Crystal & Space group & System & Method & Remark & Result & expt. \\
\hline
WC-type MoP & - & (11$\bar{2}$0) slab, film thickness 4.9 Å & GGA-PBEsol & - & work function 4.77 eV & - \\
CrGe$_{2}$SeS$_{2}$ & Immm & - & LDA & doubtful: the cell and its end members may not have kept one structure & energy of mixing from CrGe2Se3 and CrGe2S3 in the Immm structure 5.981 meV/atom & - \\
Be3ZnO4 & Amm2 & (110) surface, 3.9 Å film & GGA-PBEsol & - & surface energy 1.28 J/m2 & - \\
YScTa$_{2}$O$_{8}$ & P2 & $\mathrm{N_{O}}$ (next to 1 Ta), 1-in-16 replacement & GGA-PBE & doubtful & largest spin moment on one atom 0.502 μB & - \\
CSi2 & P3m1 & (11-20) surface, 4.8 Å film & LDA & - & work function 5.21 eV & - \\
C11b WSi$_{2}$ & - & (100) slab, film thickness 9.7 Å & GGA-PBE & - & surface energy 2.67 J/m2 & - \\
ZrPtSi & Pnma & - & GGA-PBEsol & - & lattice constant a 6.578 Å; lattice constant b 3.883 Å; lattice constant c 7.530 Å; density 10.86 g/cm³; mean distance to the nearest neighbour 2.561 Å; shortest distance between two atoms 2.468 Å & a = 6.597, b = 3.902, c = 7.54 Å (powder XRD, on the paper's own axes) \\
ordered ZnSe$_{0.4}$Te$_{0.6}$ & R3m & - & GGA-PBE & - & lowest optical phonon at the zone centre (negative if imaginary) 29.42 cm⁻¹ & - \\